BaTl4 (C2/m): calculated and measured properties

### Volume
| source | value | notes |
|---|---|---|
| DFT-r2SCAN | 32.33 Å³/atom | calculated |
| experiment | 30.98 Å³/atom | 293 K, diffraction |